{"formula": "Ti2Al", "sg": "P6_3/mmc", "xc": "DFT-r2SCAN", "density [g/cm³]": 4.128, "mean distance to the nearest neighbour [Å]": 2.669, "lattice constant a [Å]": 4.543, "lattice constant c [Å]": 5.524, "mean distance from the Al site to its 11 nearest neighbours [Å]": 2.834}
{"formula": "γ-GaSe", "sg": "R3m", "measured": "band gap = 2.0 eV", "xc": "HSE06+D3", "calculated band gap [eV]": 1.91}
{"formula": "Zn3Cd2In2S8", "sg": "F222", "case": "-3.6% biaxial strain parallel to (001)", "xc": "HSEsol", "calculated smallest direct gap [eV]": 2.278, "energy relative to the unstrained cell [meV/atom]": 14.22, "mean in-plane stress, positive in tension [GPa]": -2.932}
{"formula": "ordered Ga0.5Al0.5As", "sg": "Cm", "xc": "GW (G0W0@PBEsol)", "calculated smallest direct gap [eV]": 1.710}
{"formula": "NbCuAg", "sg": "P6_3/mmc", "xc": "PBEsol+DMFT", "largest lasting moment of a d shell in the paramagnet [μB]": 0.081, "largest instantaneous moment of a d shell [μB]": 1.774, "mass enhancement of the quasiparticles": 1.115}
{"formula": "RbK2OCl", "sg": "P4/mbm", "xc": "DFT-HSE06", "calculated band gap [eV]": 2.10}
{"formula": "Ba2ZnF6", "sg": "P-3m1", "xc": "DFT-r2SCAN", "volume [Å³ per atom]": 14.5}
{"formula": "tetragonal SrHfO3", "sg": "I4/mcm", "case": "+1% biaxial strain parallel to (001)", "xc": "DFT-PBEsol", "energy relative to the unstrained cell [meV/atom]": 2.561, "mean in-plane stress, positive in tension [GPa]": 3.002}
{"formula": "ZnIn2TiO6", "sg": "R3", "case": "under uniaxial strain of -3% in the [0001] direction", "xc": "DFT-r2SCAN", "lowest optical phonon at the zone centre (negative if imaginary) [cm⁻¹]": 116.5, "mean electronic relative permittivity": 4.907, "long-wavelength refractive index (mean over directions)": 2.215, "birefringence (extraordinary less ordinary index)": -0.136}
{"formula": "antiperovskite Mg3NSb", "case": "-0.8% biaxial strain parallel to (001)", "measured": "Mg3NSb (Pm-3m): smallest direct gap = 1.3 eV (film, 295 K, optical absorption onset)", "xc": "DFT-PBEsol", "calculated smallest direct gap [eV]": 0.866}
{"formula": "InGaAsP", "sg": "Cc", "xc": "r2SCAN+D3(BJ)", "energy of mixing from InGaP2 and InGaAs2 in the I-42d structure [meV/atom]": 2.857}
{"formula": "Ag5BiF8", "sg": "C2/m", "xc": "DFT-r2SCAN", "remark": "doubtful", "hole mass (harmonic mean over directions) [m_e]": 4.532}